When Mg4MnPd5 (space group P4/mmm) is calculated with HSE06 hybrid DFT (remark: not the ground state), the magnetic moment is 0.5 μB per atom.
When Al3AsPSb (space group P3m1) is calculated with OFR2 (remark: doubtful: it includes the strain energy of another functional's geometry), the E_form is -0.4 eV/atom.
We ran DFT (PBEsol) on RbKC2O2 (space group Cmcm) (-1.5% uniaxial strain along [010]) and found that its cell volume per atom is 17 Å3/atom.
We ran DFT (PBEsol) on Al2Co2Ni (space group R3m) and found that its lowest q = 0 optical phonon frequency ν_opt (minus sign if imaginary) is 187.0 cm⁻¹.
We ran r2SCAN meta-GGA on A15 GeNb3 ((111) biaxial strain, ε = -0.5%) and found that its cell volume per atom is 17 Å3/atom. Experiment gives unstrained GeNb3 (Pm-3n) a volume of 17.25 Å³/atom (diffraction).
When Ag8Li (space group P-3m1) (-2.25% strain applied along the [0001] axis) is calculated with DFT-LDA, the mean density of states in a window of roughly ±0.2 eV centred on E_F is 0.276 states/eV per atom.
When BiGa2O5 (space group C2/c) is calculated with MACE-MPA-0 (machine-learned potential), the E_form is -1.6 eV/atom.
We ran PET-MAD-S 1.6+D3(BJ) (machine-learned potential) on AuCd2InS4 (space group I-42m) and found that its cell volume per atom is 24 Å3/atom.
We ran N12 on CoPt6Sn (space group P4/mmm) (under biaxial strain of +2% in the (001) plane, other dimensions fixed) and found that its mean density of states in a window of roughly ±0.2 eV centred on E_F is 1.159 states/eV per atom, its spin polarization near E_F is -33.76 %, its largest single-site spin moment (m_max) is 2.045 μB, its strain energy E_s is 16.66 meV/atom and its average in-plane stress (tensile positive) is 8.518 GPa.
We ran PET-OMat-S (machine-learned potential) on Hf5Pd3 (space group P4/mmm) and found that its C44 is 52.75 GPa, its Poisson's ratio (Voigt–Reuss–Hill average) is 0.360, its polycrystalline longitudinal elastic wave velocity v_l is 3.749 km s⁻¹, its transverse wave speed c_T in a polycrystalline solid is 1.755 km s⁻¹ and its Θ_D (elastic) is 219.3 K.
We ran SOGGA on Pb2SnTe4Zn (space group C2/m) and found that its mean density of states in a window of roughly ±0.2 eV centred on E_F is 0.119 states/eV per atom.
We ran rev-vdW-DF2 on GaIn2Se2Te (space group Cm) (-2% strain applied along the [100] axis) and found that its cell volume per atom is 30 Å3/atom.
We ran DFT (PBEsol) on NaO4Rb2Sb (space group I-4) and found that its E_form is -1.6 eV/atom.
We ran PBEsol+SOC on Mn2PdSc3 (space group P4/mmm) and found that its mean density of states in a window of roughly ±0.2 eV centred on E_F is 0.987 states/eV per atom, its largest single-site spin moment (m_max) is 1.999 μB and its largest orbital moment magnitude on any atom is 0.013 μB.
When NiO (space group I4/m) is calculated with rev-vdW-DF2, the cell volume per atom is 11 Å3/atom. Experimentally, NiO (Fm-3m) has a volume of 9.12 Å³/atom (diffraction).
We ran MACE-MPA-0 (machine-learned potential) on Fe3CoPt2Ni2 (space group Pmmm) (+0.75% uniaxial strain along [100]) and found that its cell volume per atom is 13 Å3/atom.
We ran DFT (PBEsol) on MoPt2-type Ni2V ((001) biaxial strain, ε = +2.4%) and found that its mean density of states in a window of roughly ±0.2 eV centred on E_F is 0.924 states/eV per atom, its Fermi-surface average of v_F is 3.306 10⁵ m/s, its strain energy E_s is 17.18 meV/atom and its average in-plane stress (tensile positive) is 9.903 GPa.
When Cd2SSe (space group R-3m) (+3% shear strain between [1-100] and [11-20]) is calculated with r2SCAN meta-GGA (remark: doubtful: the gap is so narrow that the bands may be crossed or inverted), the calculated smallest valence-to-conduction band gap at the same k-point is 0.290 eV.
When Ni5Pu (space group P6/mmm) is calculated with r2SCAN meta-GGA, the calculated bandgap energy is 0.0 eV.
When Rh2NiCuAl4 (space group Amm2) (at 10 GPa) is calculated with r²SCAN+SOC (remark: doubtful: the average over energy may be far from the value at the Fermi level itself, and can even change the other way), the mean density of states in a window of roughly ±0.2 eV centred on E_F is 0.349 states/eV per atom.
When BrCl2IPdRb2 (space group Amm2) is calculated with HSE06 hybrid DFT, the cell parameter a is 4.582 Å, the unit-cell parameter b is 11.54 Å, the length of lattice vector c is 9.902 Å, the density ρ is 3.521 g/cm³ and the average nearest-neighbor distance ⟨d_NN⟩ is 2.696 Å.
When MoCo5 (space group Cmmm) is calculated with r2SCAN meta-GGA, the mean density of states in a window of roughly ±0.2 eV centred on E_F is 0.925 states/eV per atom, the spin polarization near E_F is -32.91 % and the largest single-site spin moment (m_max) is 1.724 μB.
When InMg4Pd3 (space group P4/mmm) (-2.4% strain applied along the [001] axis) is calculated with r2SCAN meta-GGA, the cell parameter a is 4.526 Å, the length of lattice vector c is 6.636 Å, the density ρ is 6.491 g/cm³, the average nearest-neighbor distance ⟨d_NN⟩ is 2.768 Å, the minimum first-shell distance around Mg is 2.728 Å and the distance from Mg to its farthest first-shell neighbor is 3.200 Å.
We ran HSE06 hybrid DFT on Ag2Bi2ZrO4Se2 (space group I4/mmm) (+0.75% biaxial strain in the (001) plane) and found that its calculated bandgap energy is 1.3 eV.
We ran r²SCAN+D4 on C6H4ClNO (space group P21) ((100) biaxial strain, ε = -2%) (remark: doubtful) and found that its orientationally averaged effective hole mass (harmonic average) is 2.818 m_0.
When CoGeLa (space group P4/nmm) ((001) biaxial strain, ε = -2.25%) is calculated with DFT (PBEsol), the mean density of states in a window of roughly ±0.2 eV centred on E_F is 0.585 states/eV per atom, the spin polarization near E_F is 40.11 %, the largest single-site spin moment (m_max) is 0.322 μB and the average in-plane stress (tensile positive) is -2.831 GPa.
We ran r2SCAN meta-GGA on O2Y3 (space group R-3m) and found that its C44 is 47.70 GPa, its Poisson's ratio (Voigt–Reuss–Hill average) is 0.268, its polycrystalline longitudinal elastic wave velocity v_l is 5.493 km s⁻¹, its transverse wave speed c_T in a polycrystalline solid is 3.092 km s⁻¹ and its Θ_D (elastic) is 391.0 K.
We ran PET-OMat-S (machine-learned potential) on Al3Ti2 (space group I4/mmm) and found that its compression modulus is 108 GPa.
We ran PET-OMat-S (machine-learned potential) on Bi4SnS4 (space group C2/m) and found that its lowest q = 0 optical phonon frequency ν_opt (minus sign if imaginary) is -48.03 cm⁻¹.
When AlIr6Sc5 (space group Immm) is calculated with DFT (PBEsol), the E_form is -1.0 eV/atom.
When GaHfMg2 (space group P4/mmm) is calculated with MACE-MPA-0 (machine-learned potential) (remark: without LO-TO splitting), the highest phonon wavenumber at q = 0 (without LO–TO splitting) is 273 cm⁻¹.
When Br6CdGe2 (space group C2/m) is calculated with DFT-LDA, the average electron effective mass is 0.44 m_0.